First-principles data

Calculations on WVC$_{2}$ (P31m) with r²SCAN+SOC yield a ΔE$_{f}$ of 0.01 eV per atom.
Calculations on RbKNaTiOF5 (Imm2) with r²SCAN yield a ΔE$_{f}$ of -3.31 eV per atom.
With PET-OMAD-S (machine-learned potential), we obtain for BaRh$_{2}$Zn (R-3m) a ΔE$_{f}$ of -0.23 eV per atom.
With MACE-MPA-0 (machine-learned potential), we obtain for TaSi$_{3}$C$_{4}$ (P3m1) a ΔE$_{f}$ of -0.11 eV per atom.
With WC, we obtain for ScRuGa (P-62m) a ΔE$_{f}$ of -0.62 eV per atom.
Calculations on FeCo2Sn4 (I4/mmm) with r²SCAN (remark: doubtful) yield a ΔE$_{f}$ of 0.34 eV per atom.
Calculations on MgYPdAg (F-43m) with DFT-LDA yield a ΔE$_{f}$ of -0.56 eV per atom.
Calculations on CsIrS2 (P-3m1) with MS1 yield a ΔE$_{f}$ of -0.57 eV per atom.
With HSE, we obtain for YInSe$_{3}$ (P2$_{1}$/m) (remark: doubtful: it includes the strain energy of another functional's geometry) a ΔE$_{f}$ of -1.38 eV per atom.
With PET-MAD-S 1.6 (machine-learned potential), we obtain for LiZn$_{2}$AlSe$_{4}$ (I-4) a ΔE$_{f}$ of -1.06 eV per atom.
With MACE-MPA-0 (machine-learned potential), we obtain for NbMn$_{4}$Pb (F-43m) a ΔE$_{f}$ of 0.12 eV per atom.
With GGA-PBEsol, we obtain for YGa (Cmcm) a ΔE$_{f}$ of -0.70 eV per atom. Measurements on it find a formation enthalpy of -140 kJ/mol (powder, high-temperature direct synthesis calorimetry).
With r²SCAN, we obtain for Sc3HfAl2C2 (P3m1) a ΔE$_{f}$ of -0.63 eV per atom.
Calculations on ordered MgS$_{0.25}$Se$_{0.75}$ (Amm2) with r²SCAN yield a ΔE$_{f}$ of -1.51 eV per atom.
Calculations on YRe2Ga2C (P4/mmm) with MACE-MPA-0 (machine-learned potential) yield a ΔE$_{f}$ of -0.34 eV per atom.
With r²SCAN, we obtain for Sn$_{5}$S$_{2}$Se$_{2}$Te (R3m) a ΔE$_{f}$ of -0.37 eV per atom.
With HSE, we obtain for Ba$_{2}$MgO$_{3}$ (P-3m1) a ΔE$_{f}$ of -2.38 eV per atom.
Calculations on NbPtTl (F-43m) with RPA@r²SCAN yield a ΔE$_{f}$ of -0.16 eV per atom.
With r²SCAN, we obtain for VWN (P31m) a ΔE$_{f}$ of -0.62 eV per atom.
Calculations on sodium pentasulfide (C2/m) with r²SCAN yield a ΔE$_{f}$ of -0.53 eV per atom. In experiments on Na2S5 (Pnma), the formation enthalpy is -410 kJ/mol, or -0.61 eV/atom (298.15 K).
Calculations on GaB$_{3}$As$_{3}$Bi (P3m1) with MS1 yield a ΔE$_{f}$ of 0.25 eV per atom.
Calculations on BaZnCuSi (R3m) with r²SCAN yield a ΔE$_{f}$ of -0.26 eV per atom.
With GGA-PBEsol, we obtain for Cd$_{3}$S$_{2}$Se (P31m) a ΔE$_{f}$ of -0.62 eV per atom.
Calculations on Ti$_{3}$S$_{5}$Se (R3) with optB88-vdW yield a ΔE$_{f}$ of -1.54 eV per atom.
With AM05, we obtain for Nb$_{2}$Co$_{3}$Cu (R-3m) (remark: doubtful: it includes the strain energy of another functional's geometry) a ΔE$_{f}$ of -0.09 eV per atom.
Calculations on MgYCu$_{2}$ (P4/mmm) with PET-OMat-S (machine-learned potential) yield a ΔE$_{f}$ of -0.14 eV per atom.
With SevenNet-0 (machine-learned potential), we obtain for Rb$_{2}$CaBrClI$_{2}$ (Immm) a ΔE$_{f}$ of -1.93 eV per atom.
With PET-MAD-S 1.6 (machine-learned potential), we obtain for Be$_{3}$Cd$_{5}$S$_{8}$ (R3m) a ΔE$_{f}$ of -0.86 eV per atom.
Calculations on Rb$_{2}$PI$_{5}$ (I4mm) with r²SCAN yield a ΔE$_{f}$ of -1.03 eV per atom.
Calculations on AgCuO$_{2}$ (Pmna) with DFT-LDA (remark: doubtful: it includes the strain energy of another functional's geometry) yield a ΔE$_{f}$ of -0.55 eV per atom.
With DFT-LDA, we obtain for ordered Rb$_{0.8}$Cs$_{0.2}$H (R-3m) (remark: doubtful: it includes the strain energy of another functional's geometry) a ΔE$_{f}$ of -0.28 eV per atom.
Calculations on SrSnP2O8 (C2/m) with MACE-MPA-0 (machine-learned potential) yield a ΔE$_{f}$ of -2.54 eV per atom.